According to PBEsol, YNiIn (space group C2/m) (remark: without LO-TO splitting) has a maximum zone-center phonon frequency (no LO-TO splitting) of 216 cm⁻¹.

According to PBEsol, GaAlPAs (space group Pmm2) ((100) biaxial strain, ε_∥ = +2.25%, ε_⊥ = 0) (remark: without LO-TO splitting) has a maximum zone-center phonon frequency (no LO-TO splitting) of 390 cm⁻¹.

According to PET-OMat-S (machine-learned potential), Ga₄NAs₂Bi (space group R3m) (remark: without LO-TO splitting) has a maximum zone-center phonon frequency (no LO-TO splitting) of 579 cm⁻¹.

At the MACE-MPA-0 (machine-learned potential) level, Fe₈GaN₄ (space group I4/m) (remark: without LO-TO splitting) shows a maximum zone-center phonon frequency (no LO-TO splitting) of 464 cm⁻¹.

According to SevenNet-l3i5 (machine-learned potential), ScGaBr₆ (space group Fm-3m) (remark: without LO-TO splitting) has a maximum zone-center phonon frequency (no LO-TO splitting) of 203 cm⁻¹.

According to vdW-DF-cx, Au₂TeBr₆ (space group R-3) (remark: without LO-TO splitting) has a maximum zone-center phonon frequency (no LO-TO splitting) of 190 cm⁻¹.

According to HSE06+D3(BJ), C₂₂H₁₄N₂ (space group P2₁/c) (under 4.5 GPa) (remark: without LO-TO splitting) has a maximum zone-center phonon frequency (no LO-TO splitting) of 3594 cm⁻¹.

According to PET-MAD-S 1.6 (machine-learned potential), Ca₃In₄Al₂ (space group C2/m) (remark: without LO-TO splitting) has a maximum zone-center phonon frequency (no LO-TO splitting) of 261 cm⁻¹.

At the rVV10 level, C₈O₄Te₂ (space group Pnnm) (remark: without LO-TO splitting) shows a maximum zone-center phonon frequency (no LO-TO splitting) of 1736 cm⁻¹.

At the PBEsol level, La₃Mn₂O₇ (space group I4/mmm) (remark: doubtful; without LO-TO splitting) shows a maximum zone-center phonon frequency (no LO-TO splitting) of 668 cm⁻¹.

According to MACE-MPA-0 (machine-learned potential), Zr₆CSb (space group R-3) (remark: without LO-TO splitting) has a maximum zone-center phonon frequency (no LO-TO splitting) of 484 cm⁻¹.

According to HISS, Rh₇Co (space group Fm-3m) (remark: not the ground state; without LO-TO splitting) has a maximum zone-center phonon frequency (no LO-TO splitting) of 256 cm⁻¹.

According to PBEsol, Mg₂FeH₆ (space group Fm-3m) (+6.75% shear, axes [110] and [001]) (remark: without LO-TO splitting) has a maximum zone-center phonon frequency (no LO-TO splitting) of 1924 cm⁻¹. As measured, unstrained Mg2FeH6 (Fm-3m) has a highest zone-centre phonon of 1873 cm⁻¹ (Raman and inelastic neutron scattering).

At the PET-OMat-S (machine-learned potential) level, Ba₃Pb₂Ge₂ (space group Immm) (remark: without LO-TO splitting) shows a maximum zone-center phonon frequency (no LO-TO splitting) of 151 cm⁻¹.

According to PET-OMat-S (machine-learned potential), MgSc3Pt2 (space group P4/mmm) (remark: without LO-TO splitting) has a maximum zone-center phonon frequency (no LO-TO splitting) of 287 cm⁻¹.

At the MACE-MPA-0 (machine-learned potential) level, CaPdSn (space group P2₁/c) (remark: without LO-TO splitting) shows a maximum zone-center phonon frequency (no LO-TO splitting) of 187 cm⁻¹.

According to r2SCAN, TbPdAl₅ (space group P4/mmm) (remark: without LO-TO splitting) has a maximum zone-center phonon frequency (no LO-TO splitting) of 336 cm⁻¹.

According to MACE-MPA-0 (machine-learned potential), Sb₂GaP₂As (space group I4mm) (remark: without LO-TO splitting) has a maximum zone-center phonon frequency (no LO-TO splitting) of 261 cm⁻¹.

According to SevenNet-0+D3(BJ) (machine-learned potential), ordered Mg₀.₄Zn₀.₆Se (space group Imm2) (remark: without LO-TO splitting) has a maximum zone-center phonon frequency (no LO-TO splitting) of 280 cm⁻¹.

According to optB88-vdW, SrTlO₆Br (space group P312) (remark: without LO-TO splitting) has a maximum zone-center phonon frequency (no LO-TO splitting) of 565 cm⁻¹.

According to MACE-MPA-0 (machine-learned potential), TaNbMo2 (space group Pmmm) (-1% biaxial strain in the (010) plane) (remark: without LO-TO splitting) has a maximum zone-center phonon frequency (no LO-TO splitting) of 238 cm⁻¹.

According to SevenNet-l3i5 (machine-learned potential), Zr₅W₃ (space group P4/mmm) (remark: doubtful: it relaxed to a cell whose proportions differ from the given one's by over 8%; without LO-TO splitting) has a maximum zone-center phonon frequency (no LO-TO splitting) of 223 cm⁻¹.

According to PET-OMat-S (machine-learned potential), W₂MoNi (space group Fm-3m) (remark: without LO-TO splitting) has a maximum zone-center phonon frequency (no LO-TO splitting) of 213 cm⁻¹.

According to PET-OMat-S (machine-learned potential), CrMn2Cu (space group Fm-3m) (remark: without LO-TO splitting) has a maximum zone-center phonon frequency (no LO-TO splitting) of 237 cm⁻¹.

At the SevenNet-l3i5 (machine-learned potential) level, V3NbCo2 (space group P4/mmm) (remark: without LO-TO splitting) shows a maximum zone-center phonon frequency (no LO-TO splitting) of 230 cm⁻¹.

At the LDA level, Ru3Ge (space group P63/mmc) (remark: without LO-TO splitting) shows a maximum zone-center phonon frequency (no LO-TO splitting) of 265 cm⁻¹.

At the SevenNet-0 (machine-learned potential) level, MnFePd₃Ni₃ (space group C2/m) (remark: without LO-TO splitting) shows a maximum zone-center phonon frequency (no LO-TO splitting) of 253 cm⁻¹.

At the EAM (force field) level, Co₂Ni (space group P-3m1) (remark: without LO-TO splitting) shows a maximum zone-center phonon frequency (no LO-TO splitting) of 275 cm⁻¹.

At the PBEsol level, Lu₃Si₅N₉O (space group Pbcm) (remark: without LO-TO splitting) shows a maximum zone-center phonon frequency (no LO-TO splitting) of 1171 cm⁻¹.

At the MACE-MPA-0 (machine-learned potential) level, MgSnZn₂O₄ (space group P2/m) (remark: without LO-TO splitting) shows a maximum zone-center phonon frequency (no LO-TO splitting) of 472 cm⁻¹.

According to MACE-MPA-0 (machine-learned potential), La₃ZnO (space group Pm-3m) (remark: without LO-TO splitting) has a maximum zone-center phonon frequency (no LO-TO splitting) of 256 cm⁻¹.

At the PET-MAD-S 1.6 (machine-learned potential) level, MgSn₂P₂ (space group Cmc2₁) (remark: without LO-TO splitting) shows a maximum zone-center phonon frequency (no LO-TO splitting) of 358 cm⁻¹.